Simulation summary

## Zr2N (P42/mnm, tetragonal), (100) slab, slab thickness = 10.7 Å
GGA-PBEsol results
work function Φ: 3.36 eV

## KH (Fm-3m, cubic)
GGA-PBE results
cell volume per atom: 22.7 Å³ per atom
measured: volume = 23.15 Å³/atom (diffraction)

## Hg4CdSeTe4 (R3m), (11-20) surface, 4.6 Å film
GGA-PBEsol results
EA: 3.77 eV

## Ga6PN5 (P31m)
GGA-PBE results
incompressibility: 147 GPa

## β-BiI (C2/m), Te substituting for I (site 2 of 2), 1 in 12
HSE results
maximum local spin moment: 0.101 μ_B

## SnSiC2 (P-4m2, tetragonal)
PBEsol+D3(BJ) results
ΔH_mix relative to SnC (F-43m) and SiC (F-43m): 95.60 meV/atom

## Ti2Sn2S7Te (Pm), neutral S-on-Sn antisite (site 2 of 2), 24-atom cell, from the pure elements
DFT-LDA results
remark: doubtful: it includes the strain energy of another functional's geometry
defect formation energy: 1.81 eV

## TaMo3S8 (P-6m2, hexagonal), substitutional Re on the Mo site (Re_{Mo}) (site 1 of 2), 1-in-9 replacement
r²SCAN+rVV10 results
remark: doubtful: it includes the strain energy of another functional's geometry
substitution energy E_sub: 1.70 eV

## Y2AlGaO6 (R-3, rhombohedral)
BLYP results
directional harmonic mean hole mass ⟨1/mh*⟩⁻¹: 1.074 mₑ
highest phonon frequency at q = 0 for the cell used in the calculation: 673.9 1/cm

## CoCu2 (C2/m), (110) surface, 7.1 Å film
r²SCAN results
remark: doubtful: it includes the strain energy of another functional's geometry
surface energy: 2.06 J/m²

## CuAl2-type Ta2Ni, substitutional Co on the Ni site (Co_{Ni}), 1-in-8 replacement
GGA-PBE results
D(E) averaged from about 0.4 eV below to about 0.4 eV above EF: 0.908 states/eV per atom

## Au5Sn (R32), neutral Au-on-Sn antisite, 24-atom cell
GGA-PBE results
average outward displacement of the defect's nearest neighbors: -0.027 angstrom
largest displacement of a host atom: 0.044 angstrom

## Th2CeO6 (Immm, orthorhombic), neutral Th monovacancy (V_{Th}), 36-atom host supercell, chemical potentials taken from the elemental phases
PET-OMat-S (machine-learned potential) results
defect formation energy: 17.69 eV

## VNbN2 (Cmc21, orthorhombic)
GGA-PBEsol results
cell volume per atom: 9.6 Å³ per atom

## PtCuAl3 (P3m1), under +2% of biaxial strain in the (0001) plane
GGA-PBE results
lattice constant a: 4.325 angstrom
lattice constant c: 5.032 angstrom

## LiI, (110) film, around 11 angstroms thick, outermost iodine swapped out for chlorine
GGA-PBE results
ionization energy: 4.75 eV

## Tl, (0001) film, around 14 angstroms thick, outermost thallium swapped out for indium
GGA-PBE results
D(E) averaged from about 0.2 eV below to about 0.2 eV above EF: 0.561 states/eV per atom

## ZrTi3Co4Sb4 (P-43m, cubic)
PET-OMat-S (machine-learned potential) results
ΔEf: -0.67 eV atom⁻¹

## In2NbVO6 (R-3)
PET-OMat-S (machine-learned potential) results
remark: doubtful: it relaxed to a cell whose proportions differ from the given one's by over 8%
incompressibility: 113 GPa

## CdHgSSe (R3m, rhombohedral), (11-20) slab, slab thickness = 8.5 Å
GGA-PBEsol results
ionization energy: 5.64 eV

## Al2AsSb (R3m), (11-20) surface, 12.7 Å film
PET-OMAD-S (machine-learned potential) results
surface energy: 0.61 J/m²

## TiSSe (P63mc, hexagonal), sheet, 2 layers thick
PBE+D3(BJ) results
remark: doubtful
work function Φ: 5.49 eV

## Ta3SbO10 (Pm, monoclinic), neutral O monovacancy (V_{O}) (site 6 of 10), 28-atom simulation cell
GGA-PBEsol results
average outward displacement of the defect's nearest neighbors: -0.297 angstrom
largest displacement of a host atom: 0.998 angstrom

## MnS2 (Pa-3, cubic), (001) slab, slab thickness = 5.5 Å
PET-OMat-S (machine-learned potential) results
surface energy: 0.79 J/m²

## SiC (C2/m)
PET-OMat-S (machine-learned potential) results
ΔEf: 0.21 eV atom⁻¹
measured: SiC (F-43m): formation enthalpy = -73.1 kJ/mol, or -0.379 eV per atom (give or take 0.033, at 298 K)

## Ta3Nb2VN6 (P-6, hexagonal)
vdW-DF-cx results
remark: doubtful: it includes the strain energy of another functional's geometry
ΔEf: -1.32 eV atom⁻¹

## CdZnTe2 (R3m)
PET-OMAD-S (machine-learned potential) results
cell volume per atom: 31.1 Å³ per atom

## wurtzite LiCl
GGA-PBE results
cell volume per atom: 21.1 Å³ per atom
measured: LiCl (Fm-3m): volume = 17.00 Å³/atom (diffraction)

## half-Heusler MnNiAs, (110) slab, slab thickness = 6.0 Å
DFT-LDA results
net magnetization: 1.31 Bohr magnetons per atom

## InAl2PAs2 (Imm2, orthorhombic), (100) slab, slab thickness = 8.2 Å
PBE+D3(BJ) results
EA: 4.12 eV

## Ca4SeS3 (Pm-3m, cubic)
GGA-PBEsol results
incompressibility: 59 GPa

## Li4BrCl3 (Pm-3m, cubic)
r²SCAN results
average electron effective mass: 0.44 mₑ